DFT results

crystal, symmetry, system, lab value, theory, remark, result
Al2BiScO6, R3, -, -, MACE-MPA-0 (machine-learned potential), -, bulk modulus 148 GPa
Ta7ZrSi8, Pmmm, -, -, LDA, doubtful: it includes the strain energy of another functional's geometry, formation energy per atom -0.3 eV per atom
Cr2K3O2F7, C2/c, -, -, r2SCAN, -, magnetic moment 0.3 μB per atom
Rb4K2Ni2O5, P42/mnm, -, -, PBE+U, -, atomic volume 22 Å³/atom
W4S7Se, Pm, -, -, PBE+D3(BJ), -, lattice parameter a 5.486 Å; lattice parameter b 3.169 Å; c-axis lattice parameter 12.23 Å; mass per unit volume 8.108 g/cm^3; average nearest-neighbour interatomic distance 2.417 Å; cell angle beta (conventional cell) 90.02 deg
Co4SrBa3O12, Pm, AFM stacking of FM (001) layers, -, PBEsol, -, magnetic moment 0.0 μB per atom
AlInScN3, P3m1, -, -, PET-MAD-S 1.6 (machine-learned potential), -, atomic volume 11 Å³/atom
HgZnCd2Mg2Te6, C2, (100) in-plane biaxial strain of +0.5%, -, PBE+D3(BJ), -, calculated direct band gap 0.773 eV
IrRuW2O8, Cmm2, -, -, PET-OMat-S (machine-learned potential), -, lowest Γ-point phonon frequency excluding acoustic modes (imaginary reported as negative) 152.8 cm^-1
SnMo3S5Se3, P3m1, uniaxial strain ∥ [11-20]: -1%, -, PBE+D3(BJ), -, lattice parameter a 3.306 Å; c-axis lattice parameter 24.42 Å; mass per unit volume 5.811 g/cm^3; average nearest-neighbour interatomic distance 2.486 Å; minimum distance from Se to its nearest neighbors 2.528 Å; longest center-to-vertex distance in the Se coordination polyhedron 2.546 Å
Ga2Al2P3As, Pm, -, -, r2SCAN, -, m_h* (harmonic average over directions) 0.325 m_0
BC2O, Pmm2, -, -, revPBE, doubtful: it relaxed to a cell whose proportions differ from the given one's by over 8%, formation energy per atom -0.2 eV per atom
AlB2-type yttrium diboride, -, -, -, WC, -, density of states N(E) averaged over approximately E_F ± 0.2 eV 0.328 states/eV per atom; mean carrier speed at the Fermi energy 6.007 10⁵ m/s
orthorhombic-II zirconia, -, -, -, MACE-MPA-0 (machine-learned potential), -, E − E_fluorite 20.77 meV atom⁻¹
ZnMgBr4, -, "sheet, constrained to the MgCdBr4 lattice", -, PBE, -, CBM depth below vacuum 3.6 eV
Mo6SnS8, R-3, +1.6% uniaxial strain along [0001], unstrained Mo6SnS8 (R-3): volume 18.54 Å³/atom (diffraction), PET-MAD-S 1.6 (machine-learned potential), -, atomic volume 19 Å³/atom